Ba5(PO4)3Br (P63/m): theory against experiment

Volume
- experiment: 16.92 Å³/atom (293 K, diffraction)
- calculated, r2SCAN: 17.08 Å³/atom